Calculated properties

DFT-PBE gives Hg(Ga) in zinc-blende GaAs in F-43m (1/16 substitution) a cell length a of 5.791 Å, a doped-site bond distance d_avg, averaged over the 4 nearest neighbours of 2.621 Å and a change in cell volume per atom of 1.210 %.

DFT-r2SCAN gives Co in Fm-3m a density of states N(E) averaged over approximately EF ± 0.4 eV of 0.753 states/eV per atom, a spin polarization P close to the Fermi level of -67.91 % and a maximum local spin moment of 1.917 Bohr magnetons. Experimentally, Co (cubic close-packed (fcc), nanocrystalline, Fm-3m) has an ordered moment of 1.8 μB (film, 21.6 nm, for Co, 300 K, SQUID magnetometry).

DFT-PBEsol predicts that ordered Si0.25Ge0.75O2 in P3m1 has an E_f of -1.89 eV atom⁻¹.

DFT-r2SCAN predicts that a (1 0 0)-oriented Al2GaP2N surface in Imm2 (d_slab = 9.0 Å) has a computed smallest direct gap of 1.199 eV.